DFT results

We ran PBE+D3(BJ) on MgTe (F-43m) and found that its hole conductivity effective mass (directional harmonic mean) is 0.384 m_0.
We ran DFT (PBE) on orthorhombic Ru2CoCu (Pmmm, no. 47) (+3% biaxial (001) strain at constant perpendicular cell length) (remark: doubtful) and found that its mean density of states in a window of roughly ±0.2 eV centred on EF is 1.467 states/eV per atom and its average vF is 2.806 10⁵ m/s.
When orthorhombic Cs2AgInBr3Cl3 (Cmmm, no. 65) is calculated with DFT (r2SCAN), the E − E(Fmm2 ordering) is 47.52 meV/atom.
We ran DFT (PBE) on monoclinic tungsten(VI) oxide (P21/c, no. 14) (-1.6% strain applied along the [001] axis) (remark: doubtful: the cells may differ in a second way, such as a distortion that only some of them made, so their differences needn't come from the stated change) and found that its calculated VBM–CBM gap is 1.43 eV. In the lab, unstrained WO3 (P21/c) shows a band gap of 2.62 eV.
We ran MACE-MPA-0 (machine-learned potential) on rhombohedral NaTaO3 (sodium tantalum oxide) (R3c, no. 161) and found that its polycrystalline shear modulus in the Voigt-Reuss-Hill approximation is 72.29 GPa, its Young's modulus (Voigt–Reuss–Hill average) is 182.0 GPa, its elastic tensor component C11 is 245.6 GPa, its elastic tensor component C12 is 65.54 GPa, its elastic tensor component C13 is 76.14 GPa and its elastic tensor component C33 is 207.3 GPa.
When cubic ordered Ge0.5Sn2.5N4 (F-43m, no. 216) (+3% strain applied along the [001] axis) is calculated with DFT (r2SCAN), the V/N is 12.8 Å³/atom.
We ran DFT (PBE) on hexagonal diplatinum silicide (uniaxial [1-100] strain of +3%, laterally clamped) and found that its calculated VBM–CBM gap is 0.00 eV.
We ran LDA (VWN) on HfTi2N3 (P-3m1) and found that its mean density of states in a window of roughly ±0.2 eV centred on EF is 0.356 states/eV per atom.
When RuCoAl2 (P4/mmm) is calculated with DFT (PBE), the directionally averaged resistivity–mean free path product is 9.972 10⁻¹⁶ Ω m², the resistivity–mean free path product in the basal plane is 9.621 10⁻¹⁶ Ω m², the c-axis resistivity scaling figure of merit (ρ0λ) is 10.76 10⁻¹⁶ Ω m², the polycrystalline Poisson's ratio ν (Hill average) is 0.257, the aggregate compressional wave velocity VP is 6.903 km s⁻¹ and the transverse acoustic velocity vT in polycrystalline form is 3.950 km s⁻¹.
We ran revTPSS on hexagonal ScN (scandium mononitride) (P63mc, no. 186) (constrained to the GaN lattice) and found that its calculated Eg (direct) is 3.040 eV. Experiment gives unstrained ScN (rock-salt, Fm-3m) a smallest direct gap of 2.1 eV.
We ran hybrid DFT (HSE06) on trigonal WMoS2Se2 (P3m1, no. 156) (-4.5% biaxial (0001) strain at constant perpendicular cell length) and found that its calculated Eg (direct) is 2.150 eV. When WMoS2Se2 (alloy, P63/mmc) is measured, the optical gap is 1.74 eV (nanostructure, UV-Vis absorbance).
We ran MACE-MPA-0 (machine-learned potential) on KBiO2 (R-3m) and found that its formation energy per atom is -1.47 eV per atom.
When wurtzite BP (P63mc) (+1% biaxial strain in the (0001) plane, other dimensions held) is calculated with PET-OMat-S (machine-learned potential) (remark: without LO-TO splitting), the maximum zone-center phonon frequency (no LO-TO splitting) is 782 1/cm. As measured, unstrained BP (zinc blende, F-43m) has a highest zone-centre phonon of 794 cm⁻¹ (300 K, Raman scattering).
We ran DFT (LDA) on orthorhombic MnNi2Au (Pmm2, no. 25) and found that its magnetization M is 1.16 Bohr magnetons per atom.
When orthorhombic Fe2Mn3O8 (Cmce, no. 64) is calculated with DFT (r2SCAN), the magnetization M is 0.08 Bohr magnetons per atom.
We ran RPBE on orthorhombic ordered Hf0.5Ti0.5Si (Cmmm, no. 65) and found that its calculated VBM–CBM gap is 0.00 eV.
We ran DFT (PBE) on Ag (Fm-3m) and found that its B0 is 92 GPa. Experimentally, it has a bulk modulus of 100 GPa (fcc, commercial purity).
We ran DFT (PBEsol) on hexagonal K5CuSe3 (P-62m, no. 189) ((0001)-plane biaxial strain: +0.75%) and found that its V/N is 35.3 Å³/atom.
When orthorhombic Hf2ZrMoSi4 (Pmmm, no. 47) is calculated with PW91 (remark: doubtful: it includes the strain energy of another functional's geometry), the formation energy per atom is -0.33 eV per atom.
We ran DFT (r2SCAN) on R8 silicon and found that its V/N is 18.1 Å³/atom. In experiments on Si (Fd-3m), the volume is 20.02 Å³/atom (diffraction).
We ran r2SCAN+rVV10 on tetragonal InGa5Sc2N8 (P-42m, no. 111) and found that its V/N is 12.5 Å³/atom.
We ran SevenNet-l3i5 (machine-learned potential) on cubic Pt2AuSn (Fm-3m, no. 225) and found that its elastic tensor component C11 is 156.6 GPa, its elastic tensor component C12 is 184.1 GPa and its elastic tensor component C44 is 37.36 GPa.
We ran DFT (LDA) on monoclinic PtPdTe4 (P21/c, no. 14) (-2.4% strain applied along the [001] axis) and found that its ΔE vs. the undeformed cell is 3.762 meV/atom and its uniaxial stress σ (positive in tension) is -2.140 GPa.
When GaSb (gallium antimonide) (+1.5% biaxial (110) strain at constant perpendicular cell length) is calculated with DFT (PBE), the ΔE vs. the undeformed cell is 4.124 meV/atom and the average in-plane stress (tensile positive) is 1.543 GPa.
We ran rVV10 on hexagonal MoReS4 (P-6m2, no. 187) (P = 1 GPa) and found that its magnetization M is 0.08 Bohr magnetons per atom.
When monoclinic ordered Ge0.125Si0.875 (Pm, no. 6) (strained +4.5% in shear between [010] and [100]) is calculated with PBE0@PBE, the calculated Eg (direct) is 1.492 eV.
When perovskite potassium trifluorozincate (Pm-3m, no. 221) (+1% strain applied along the [001] axis) is calculated with DFT (PBEsol) (remark: doubtful), the hole conductivity effective mass (directional harmonic mean) is 1.092 m_0.
When monoclinic CrTiCN (Cm, no. 8) is calculated with DFT (r2SCAN), the magnetization M is 0.00 Bohr magnetons per atom.
When cubic rubidium sulphide is calculated with DFT (PBEsol), the formation energy per atom is -1.03 eV per atom. When it is measured, the formation enthalpy is -83.2 kcal/mol (298 K).
When orthorhombic Pt3Pd3GeSi2 (Amm2, no. 38) is calculated with DFT (PBEsol), the V/N is 14.4 Å³/atom.
When SrRuO3 (Imma) is calculated with DFT (PBE), the mean density of states in a window of roughly ±0.4 eV centred on EF is 0.471 states/eV per atom, the DOS spin polarization near EF is -35.83 % and the maximum spin magnetic moment on a single atom is 1.068 μB. As measured, SrRuO3 (perovskite, Pnma) has an ordered moment of 1.4 μB (for Ru, neutron diffraction).
When Al4NP2As (R3m) is calculated with DFT (PBEsol), the calculated VBM–CBM gap is 0.00 eV.